Simulation summary

1. Fe2GaV (Fm-3m), -2.25% biaxial strain in the (001) plane: HSE06 (remark: without LO-TO splitting) top zone-centre optical mode 356 cm⁻¹
2. CsAgAlF6 (C2, monoclinic), fixed RbAgAlF6 cell: PBEsol (remark: without LO-TO splitting) top zone-centre optical mode 616 cm⁻¹
3. In4As2NP (Cm, monoclinic), +1% uniaxial deformation along [001]: r2SCAN (remark: without LO-TO splitting) top zone-centre optical mode 454 cm⁻¹
4. LiBaSrO6I (R3, rhombohedral): MACE-MPA-0 (machine-learned potential) (remark: without LO-TO splitting) top zone-centre optical mode 664 cm⁻¹
5. MgLaNi2As2 (P-3m1, trigonal): PBEsol (remark: without LO-TO splitting) top zone-centre optical mode 287 cm⁻¹
6. Li3Pb (Fm-3m, cubic), at p = 3 GPa: AM05 (remark: without LO-TO splitting) top zone-centre optical mode 401 cm⁻¹
7. Pb5Au2O8 (I4/mmm, tetragonal): PBEsol (remark: without LO-TO splitting) top zone-centre optical mode 532 cm⁻¹
8. MgIn2SnN4 (I-42m, tetragonal), fixed MgGa2SnN4 cell: HSE06 (remark: without LO-TO splitting) top zone-centre optical mode 773 cm⁻¹
9. Sn5Ge2Si3 (R3m): PBEsol (remark: without LO-TO splitting) top zone-centre optical mode 357 cm⁻¹
10. TiNb (Fd-3m): r2SCAN (remark: without LO-TO splitting) top zone-centre optical mode 226 cm⁻¹
11. InGaBi2S2 (Cm, monoclinic): HSE06+D3(BJ) (remark: without LO-TO splitting) top zone-centre optical mode 297 cm⁻¹
12. LaFClI (R3m, rhombohedral), +1.5% (0001) biaxial strain, out-of-plane dimension fixed: HSE06+D3 (remark: without LO-TO splitting) top zone-centre optical mode 274 cm⁻¹
13. CsRbK2I4 (P2/m, monoclinic), at p = 4 GPa: r2SCAN+D3(BJ)-ATM (remark: without LO-TO splitting) top zone-centre optical mode 169 cm⁻¹
14. Y2CuAu (Fm-3m, cubic), fixed Y2CuGa cell: HISS (remark: without LO-TO splitting) top zone-centre optical mode 171 cm⁻¹
15. CsRbThSrS4 (P2/m, monoclinic): MACE-MPA-0 (machine-learned potential) (remark: without LO-TO splitting) top zone-centre optical mode 271 cm⁻¹
16. SrLaIr2P2 (P-3m1, trigonal): HSE06 (remark: without LO-TO splitting) top zone-centre optical mode 334 cm⁻¹
17. Al3PAsSb (P3m1): PET-MAD-S 1.6 (machine-learned potential) (remark: without LO-TO splitting) top zone-centre optical mode 416 cm⁻¹
18. GaAl2P3 (P3m1, trigonal), +1% uniaxial deformation along [0001]: PBEsol (remark: without LO-TO splitting) top zone-centre optical mode 435 cm⁻¹
19. In3GaAsPSb2 (Cm, monoclinic), -0.5% isotropic strain within the (001) plane: r2SCAN (remark: without LO-TO splitting) top zone-centre optical mode 334 cm⁻¹
20. Pb4ZnS3Se2 (I4mm, tetragonal): PET-OMat-S (machine-learned potential) (remark: without LO-TO splitting) top zone-centre optical mode 239 cm⁻¹
21. V3InO6 (R3, rhombohedral): MACE-MPA-0 (machine-learned potential) (remark: without LO-TO splitting) top zone-centre optical mode 661 cm⁻¹
22. WZ GaAs, -3% isotropic strain within the (11-20) plane: LDA (remark: without LO-TO splitting) top zone-centre optical mode 285 cm⁻¹ [measured: GaAs (P63mc): highest zone-centre phonon = 267 cm⁻¹ (nanostructure, Raman scattering at room temperature)]
23. Pt5SiAs (P4/mmm): r2SCAN (remark: without LO-TO splitting) top zone-centre optical mode 231 cm⁻¹
24. LiRh6Si4 (P-6m2, hexagonal): PBEsol (remark: without LO-TO splitting) top zone-centre optical mode 423 cm⁻¹
25. purple plague (AuAl2) (Fm-3m), +2.4% biaxial strain in the (001) plane: HSE06 (remark: without LO-TO splitting) top zone-centre optical mode 282 cm⁻¹
26. PdSnSb2 (Cmmm): HISS (remark: without LO-TO splitting) top zone-centre optical mode 191 cm⁻¹
27. K2NaOBr (P4/mmm, tetragonal): GAM (remark: without LO-TO splitting) top zone-centre optical mode 383 cm⁻¹
28. Hg2Be3S3Te2 (R3m): PBEsol (remark: without LO-TO splitting) top zone-centre optical mode 609 cm⁻¹
29. K2CaTiS4 (P2/m, monoclinic): PET-OMat-S (machine-learned potential) (remark: without LO-TO splitting) top zone-centre optical mode 300 cm⁻¹
30. RuSi (Pnma), on the lattice of NiSi: r2SCAN (remark: without LO-TO splitting) top zone-centre optical mode 471 cm⁻¹
31. GdCuO2 (P63/mmc, hexagonal), at p = 1.5 GPa: PET-OMat-S (machine-learned potential) (remark: without LO-TO splitting) top zone-centre optical mode 709 cm⁻¹
32. Rb2ScGaBr6 (R-3, rhombohedral): r2SCAN (remark: without LO-TO splitting) top zone-centre optical mode 225 cm⁻¹